Simulation summary

Crystal  Space group  Case  Functional  Mean atomic volume [Å3/atom]  lab value
beta-cristobalite-type germania  I-42d, #122  -  PET-MAD-S 1.6 (machine-learned potential)  16.0  GeO2 (P42/mnm): volume = 9.22 Å³/atom (diffraction)
yttrium hexaboride  Pm-3m, #221  -  r²SCAN  9.8  -
indium phosphide  -  -  GGA-PBEsol  25.3  volume = 25.41 Å³/atom (diffraction)
FeAs2  Pnnm  -  rSCAN  15.0  volume = 15.24 Å³/atom (diffraction)
graphite (C)  P63/mmc  +1.2% biaxial strain in the (0001) plane  GFN1-xTB (tight binding)  8.7  unstrained C (P63/mmc): volume = 8.82 Å³/atom (diffraction)
bcc vanadium  -  (001) biaxial strain, ε = +1%  GGA-PBE  13.6  unstrained V (Im-3m): volume = 13.86 Å³/atom (diffraction)
GeSi3  P3m1, #156  (0001) biaxial strain, ε = -3%  Tersoff (force field)  19.7  -
NbTaMo2  Cmmm, #65  -  GGA-PBEsol  16.3  -
Sc2GaN3  Immm, #71  -  PET-OMat-S+D3(BJ) (machine-learned potential)  10.7  -
AlB2-type yttrium diboride  -  -  GGA-PBEsol  11.8  volume = 11.98 Å³/atom (diffraction)
zinc-blende AlAs  F-43m  +3% uniaxial strain along [001]  GGA-PBEsol  23.1  unstrained AlAs (F-43m): volume = 22.67 Å³/atom (diffraction)
niccolite (nickel arsenide)  -  +0.75% strain applied along the [0001] axis  optB88-vdW  14.9  unstrained NiAs (P63/mmc): volume = 14.07 Å³/atom (diffraction)
zinc-blende ZnS  F-43m  -1% uniaxial strain along [110]  Stillinger-Weber (force field)  19.7  unstrained ZnS (F-43m): volume = 19.78 Å³/atom (diffraction)
rhombohedral Al4C3  R-3m  +1% biaxial strain in the (0001) plane  PBE+D3(BJ)  11.5  unstrained Al4C3 (R-3m): volume = 11.42 Å³/atom (diffraction)
hcp scandium  -  -  r²SCAN  24.9  volume = 24.97 Å³/atom (diffraction)
AuPd2In  P-3m1, #164  -  PET-MAD-S 1.6 (machine-learned potential)  17.3  -
LiC  Immm  -  GGA-PBEsol  11.4  volume = 11.99 Å³/atom (diffraction)
lithium fluoride  -  -  PET-MAD-S 1.6 (machine-learned potential)  8.0  volume = 8.17 Å³/atom (diffraction)
MoTiN2  P-6m2, #187  -  GGA-PBEsol  9.5  -
layered α-lithium aluminum oxide  -  -  PET-OMat-S (machine-learned potential)  8.3  LiAlO2 (P41212): volume = 10.52 Å³/atom (diffraction)
Rb3KBr4  Pm-3m, #221  -  GGA-PBE  41.9  -
Ga3N2As  I-4m2, #119  -  GGA-PBEsol  14.5  -
BeHgS2  R3m, #160  +1.2% strain applied along the [0001] axis  GGA-PBEsol  19.3  -
Na2PtH4  I4/mmm, #139  (001) biaxial strain, ε = +1%  GGA-PBEsol  13.0  unstrained Na2PtH4 (I4/mmm): volume = 13.49 Å³/atom (diffraction)